Simulation summary

PET-MAD-S 1.6 (machine-learned potential) gives Ag2ZnSiSe2Te2 [C2, no. 5] a cell volume per atom of 27 Å^3/atom.
optPBE-vdW gives C3S8 [P-1, no. 2] (pressurized to 1.5 GPa) a cell volume per atom of 20 Å^3/atom. Experiment gives C3S8 (P-1) at ambient pressure a volume of 20.98 Å³/atom (diffraction).
MACE-MPA-0 (machine-learned potential) gives KLaSn2O6 [I-42m, no. 121] a cell volume per atom of 14 Å^3/atom.
r2SCAN+D3(BJ) predicts that Bi2Te3 [P-3m1] (-1% biaxial strain in the (0001) plane) has a cell volume per atom of 35 Å^3/atom. As measured, unstrained Bi2Te3 (R-3m) has a volume of 33.95 Å³/atom (diffraction).
r²SCAN gives Mg2Cd2S3Te [R3m, no. 160] a cell volume per atom of 27 Å^3/atom.
GFN1-xTB (tight binding) gives Ge5Si4C [Imm2, no. 44] (pressurized to 2.5 GPa) a cell volume per atom of 20 Å^3/atom.
r2SCAN+D3(BJ) gives WNb2S4Se2 [P3m1, no. 156] (biaxially strained by +4.5% in the (0001) plane) a cell volume per atom of 22 Å^3/atom.
GGA-PBEsol predicts that tetragonal AgInSe2 (biaxially strained by +0.5% in the (110) plane) has a cell volume per atom of 27 Å^3/atom. Measurements on unstrained AgInSe2 (I-42d) find a volume of 27.27 Å³/atom (diffraction).
PET-OMat-S+D3(BJ) (machine-learned potential) gives C2H10N2OS3W [P21/c, no. 14] (remark: doubtful: it relaxed to a cell whose proportions differ from the given one's by over 8%) a cell volume per atom of 11 Å^3/atom. Measurements on it find a volume of 11.75 Å³/atom (293 K, diffraction).
rVV10 predicts that TaSn2S6 [R-3, no. 148] has a cell volume per atom of 23 Å^3/atom.
r²SCAN gives Cs2GeClBr3 [Immm, no. 71] a cell volume per atom of 38 Å^3/atom.
GGA-PBEsol predicts that Mg3Pd4Ga2 [P-3m1, no. 164] (biaxially strained by +1.2% in the (0001) plane) has a cell volume per atom of 15 Å^3/atom.